{"compound": "MnTaAsO2", "space_group": "Cmcm", "method": "DFT (r2SCAN)", "average volume per atom [Å³ per atom]": 16.5}
{"compound": "monoclinic magnesium tantalum sulfide MgTa2S4", "space_group": "C2/m", "method": "DFT (r2SCAN)", "average volume per atom [Å³ per atom]": 18.1}
{"compound": "orthorhombic Ba-Sn compound Ba2Sn", "space_group": "Pnma", "method": "DFT-PBE", "average volume per atom [Å³ per atom]": 44.6}
{"compound": "monoclinic strontium calcium lanthanum iodide SrCaLaI7", "space_group": "C2/m", "method": "r2SCAN+rVV10", "average volume per atom [Å³ per atom]": 67.2}
{"compound": "cubic MgMoO4 (magnesium molybdate)", "space_group": "F-43m", "method": "DFT-PBE", "average volume per atom [Å³ per atom]": 26.6, "expt.": "MgMoO4 (C2/m): volume 13.23 Å³/atom (293 K, diffraction)"}
{"compound": "monoclinic OsPS", "space_group": "P2_1/c", "method": "DFT-PBE", "average volume per atom [Å³ per atom]": 15.4}
{"compound": "cubic silver oxide Ag7O8", "space_group": "Pm-3", "method": "DFT (r2SCAN)", "average volume per atom [Å³ per atom]": 13.4}
{"compound": "PbEu2SnTe4", "space_group": "P4/mmm", "method": "DFT (r2SCAN)", "average volume per atom [Å³ per atom]": 34.8}
{"compound": "tetragonal ordered Cs0.8Rb0.2Au", "space_group": "P4/m", "method": "DFT-PBE", "average volume per atom [Å³ per atom]": 40.7}
{"compound": "TiVC2", "space_group": "Fd-3m", "method": "DFT (r2SCAN)", "average volume per atom [Å³ per atom]": 9.5}
{"compound": "Hf8C7", "space_group": "P-3m1", "system": "no spin", "method": "DFT (r2SCAN)", "average volume per atom [Å³ per atom]": 13.3}
{"compound": "tetragonal radium chromium selenide Ra4CrSe5", "space_group": "P4/nmm", "method": "r2SCAN+rVV10", "average volume per atom [Å³ per atom]": 35.1}